- NiThSi (103) (I41md, tetragonal), spin-unpolarized: r2SCAN+rVV10 surface energy 1.85 J/m²
- GdCs5O4 (Cmc21, orthorhombic): r²SCAN (remark: the magnetic order is undecided) largest atomic moment 6.80 μB, magnetisation 0.28 T, lead of parallel spins over the best other order 0.0 meV per magnetic atom
- Cu3Lu2LaSi3 (P-6m2, hexagonal): r²SCAN volume 18.6 Å³ per atom
- Cu Σ5(310) GB with both B and Zr: VASP (PBEsol) boundary energy -1.56 J/m², segregation energy -1.63 eV per solute, boundary expansion 1.29 Å
- K5Li15Si5O19(O2) (P1): r²SCAN net magnetic moment 0.00 μB per atom
- 10^16.9 cm⁻³ As-doped ZnTe from growth at 700 °C and anion share 0.5: VASP (PBEsol with hybrid band edges) log10 of the holes per cm³ 16.87, log10 of the compensating charge per cm³ 12.22, supersaturation -0.595 eV
- Ac2SbO2 (Cmce, orthorhombic): r²SCAN density 7.78 g/cm³, energy above competing phases -54 meV/atom, cohesive energy 5.98 eV/atom
- LuK3I6 (R-3, rhombohedral): r2SCAN+rVV10 volume 45.1 Å³ per atom
- AlKSi (P4/nmm, tetragonal): PBE density 2.05 g/cm³, energy above competing phases -53 meV/atom, cohesive energy 3.06 eV/atom, states at Fermi level 0.16 per eV per atom
- Ca2Ni4Al9Si5 (P-3m1): r²SCAN volume 17.0 Å³ per atom
- Mn2PbO6 (P-31m, trigonal), neutral V_O center, O-rich regime: r2SCAN+U formation energy 2.73 eV
- Si3Ge5 on Ge at −0.6% strain: PBEsol size of the barrier's strain 1.01 %
- TaRhBa2O6 (110) (P4/mmm, tetragonal): r²SCAN work function 4.55 eV
- alpha-Ti (P63/mmc, hexagonal): r²SCAN volume 17.3 Å³ per atom [lab value: volume = 17.66 Å³/atom (diffraction)]
- Hf4CS (Pnma, orthorhombic): r²SCAN volume 17.8 Å³ per atom
- type-B CoSi2 on silicon doped at 3 × 10²⁰ cm⁻³ with aluminum occupying 1/3 of the sites in plane 0: PBE work of separation 3.11 J/m²
- Ga3NiSr (I4mm, tetragonal): r²SCAN density 6.16 g/cm³, cohesive energy 3.45 eV/atom, states at Fermi level 0.48 per eV per atom
- HgCaO2 (R-3m, rhombohedral): PBE0 calculated least direct gap 5.02 eV, density 6.49 g/cm³
- VV⁰ in 3C-SiC with side Ge and back Ge+Sn at (+2, +2, −2)% strain: our DFT code (PBE, 216 sites) zero-field splitting D 780.7 MHz, contact coupling a of ¹³C at C1 70.2 MHz, dipolar coupling b of ¹³C at C1 21.7 MHz
- ZrDy2S5 (Pnma, orthorhombic): r²SCAN volume 20.3 Å³ per atom
- Si: silicon with 3 B added and 4 Si removed, in charge state −2, structure 8db2bb: r²SCAN energy from the start -0.26 eV
- In3ScBa2O8 (P21/c, monoclinic): r2SCAN+rVV10 volume 13.9 Å³ per atom
- Ir3SmB2 (P6/mmm, hexagonal): r²SCAN formation energy -0.74 eV per atom
- RbBa4Au5 (Cmcm): PBE density 7.67 g/cm³, energy above competing phases 15 meV/atom, cohesive energy 3.01 eV/atom, states at Fermi level 0.62 per eV per atom
- Be zeolitic imidazolate framework (position 2: Cl, positions 4 and 5: H): our DFT code (PBE-D3) stiffness under even strain 14.4 GPa, static permittivity 2.21, density 1.10 g/cm³
- AlCdI4 (P-1, triclinic): HSE06+D3 volume 36.9 Å³ per atom
- marcasite FeS2 (Pnnm), (210) surface, no spin: r2SCAN+rVV10 (remark: may be polar) surface energy 1.79 J/m²
- Sc3LuN4 (R-3m, rhombohedral): HSE06 calculated band gap 0.86 eV
- FeCo3Ni2 (Pmm2): PBE net magnetic moment 1.46 μB per atom
- PbCa3 (Pm-3m, cubic): PBE density 4.15 g/cm³, energy above competing phases 36 meV/atom, cohesive energy 2.55 eV/atom, states at Fermi level 0.28 per eV per atom
- PtCs2F6 (Fm-3m, cubic): r²SCAN hole self-trapping energy 1.04 eV, depth of the self-trapped hole's level 2.16 eV
- V7W3Si6 (P-62m): LDA volume 12.9 Å³ per atom